First-principles data

- InAl2P3 in No. 156, neutral P_In, biaxial ε∥ = -2.4% in (0001) ({111} in cubic indices), 24 atoms/cell, μi from the pure elements: PBE+D3(BJ) (remark: doubtful: it includes the strain energy of another functional's geometry) defect formation energy 1.42 eV
- TiNbRu4Al2 in No. 166, neutral V_Al, supercell size: 32 atoms, reference: pure elements: PBE (remark: doubtful: it includes the strain energy of another functional's geometry) defect formation energy 4.87 eV
- silica in No. 4, neutral V_O (site 1 of 4), O-rich environment, 36 atoms per supercell: PBEsol (remark: doubtful) defect formation energy 5.11 eV
- Bi4Sb2Te9, neutral Bi_Te (next to 3 Bi) in a sheet, supercell size: 30 atoms, reference: pure elements: r2SCAN defect formation energy 1.20 eV
- Ni3In2S2 in No. 166, neutral Ni_In (6-fold site), supercell size: 28 atoms, reference: pure elements: SevenNet-0 (machine-learned potential) defect formation energy 2.01 eV
- alpha-beryllium bromide, neutral V_Br, Be-rich environment, 30 atoms per supercell: r2SCAN (remark: doubtful: it includes the strain energy of another functional's geometry) defect formation energy 1.88 eV
- Ag3CuI4 in No. 215, neutral H_i, supercell size: 32 atoms, reference: pure elements: r2SCAN (remark: doubtful: it includes the strain energy of another functional's geometry) defect formation energy 1.34 eV
- ordered CdS0.5Se0.5 in No. 160, neutral S_Se, supercell size: 28 atoms, reference: pure elements: PET-OMAD-S (machine-learned potential) defect formation energy -0.15 eV
- CaPbMo2O8 in No. 82, neutral V_Mo (site 2 of 2), supercell size: 24 atoms, reference: pure elements: r2SCAN defect formation energy 15.24 eV
- KH2PO3S in No. 8, neutral V_O (next to 1 H), supercell size: 32 atoms, reference: pure elements: MACE-MPA-0+D3(BJ) (machine-learned potential) defect formation energy 3.85 eV
- lithium aluminum hydride in No. 35, neutral V_Al, (110) biaxial strain ε = +0.75%, 48-atom cell, relative to the pure elements: PBEsol defect formation energy 6.33 eV
- ordered Ge0.2Si0.8 in No. 8, neutral Si_i, Si-rich environment, 30 atoms per supercell: PET-MAD-S 1.6 (machine-learned potential) defect formation energy 4.01 eV
- Ga3PSb2 in P3m1, neutral Ga-on-Sb antisite (site 2 of 2), 24-atom cell, from the pure elements: PBE (remark: doubtful: it includes the strain energy of another functional's geometry) defect formation energy 0.78 eV
- In2GaAs3 in I-4m2, neutral As vacancy (next to 4 In), 30-atom cell, from the pure elements: PET-OMAD-S (machine-learned potential) defect formation energy 1.96 eV
- Hf2ZrSe6 in No. 164, neutral Hf_Zr, supercell size: 36 atoms, reference: pure elements: SevenNet-0 (machine-learned potential) (remark: doubtful: it includes the strain energy of another functional's geometry) defect formation energy -0.09 eV
- NbSiAs in No. 129, neutral V_As, supercell size: 24 atoms, reference: pure elements: PET-OMAD-S (machine-learned potential) defect formation energy 2.30 eV
- ordered SnS0.25Se1.75 in No. 6, neutral S_Sn (site 3 of 4), supercell size: 24 atoms, reference: pure elements: r2SCAN+D3(BJ) defect formation energy 2.77 eV
- HfTiSi2O8 in No. 119, neutral V_Si (site 1 of 2), supercell size: 36 atoms, reference: pure elements: PBEsol (remark: doubtful) defect formation energy 14.26 eV
- NbWAl10 in No. 149, neutral Nb_Al (site 1 of 5), supercell size: 36 atoms, reference: pure elements: PET-OMAD-S (machine-learned potential) defect formation energy -0.54 eV
- hexagonal La2O3 in P-3m1, neutral O vacancy (6-fold site), 30-atom cell, O-rich: PBEsol defect formation energy 6.33 eV
- fcc palladium, neutral V_Pd, supercell size: 27 atoms, reference: pure elements: PBE defect formation energy 1.29 eV [observed: Pd (Fm-3m): vacancy formation energy = 1.85 eV (by positron annihilation)]
- ordered Ga0.5Al0.5Sb in No. 160, neutral Ga_Sb (next to 3 Al and 1 Ga), supercell size: 28 atoms, reference: pure elements: PET-OMAD-S+D3(BJ) (machine-learned potential) defect formation energy 1.79 eV
- LiLaSnP2 in No. 47, neutral V_Sn, supercell size: 30 atoms, reference: pure elements: r2SCAN (remark: doubtful: it includes the strain energy of another functional's geometry) defect formation energy -0.57 eV
- ScYSi2O7 in No. 5, neutral V_Si, supercell size: 33 atoms, reference: pure elements: r2SCAN+D3(BJ) (remark: doubtful: it includes the strain energy of another functional's geometry) defect formation energy 15.91 eV
- Ga2AlAs3 in No. 6, neutral Ga_Al (site 2 of 2), supercell size: 24 atoms, reference: pure elements: PBE defect formation energy 0.28 eV
- spinel cadmium gallate, neutral Cd_Ga, supercell size: 28 atoms, reference: pure elements: r2SCAN defect formation energy 3.98 eV
- ordered Si0.5Ge0.5 in No. 8, neutral V_Si (site 6 of 6), Ge-rich environment, 36 atoms per supercell: MACE-MPA-0 (machine-learned potential) defect formation energy 2.11 eV
- Ga3P2As in No. 156, neutral V_Ga (next to 4 P), supercell size: 24 atoms, reference: pure elements: PBEsol (remark: doubtful: it includes the strain energy of another functional's geometry) defect formation energy 4.13 eV
- HfTa2C3 in No. 164, neutral V_Hf, supercell size: 24 atoms, reference: pure elements: MACE-MPA-0 (machine-learned potential) defect formation energy 5.88 eV
- ordered Hf0.5Zr0.5N in No. 123, neutral V_N (next to 4 Hf and 2 Zr), (001) biaxial strain ε = +1%, 32-atom cell, relative to the pure elements: PBEsol (remark: doubtful) defect formation energy 3.37 eV
- GaAl3PAs3 in Pm, neutral Al vacancy (next to 4 As), 32-atom cell, from the pure elements: PET-OMat-S (machine-learned potential) defect formation energy 3.83 eV
- rutile GeO2 in P42/mnm, neutral O vacancy, 24-atom cell, O-rich: PBE (remark: doubtful: it includes the strain energy of another functional's geometry) defect formation energy 4.05 eV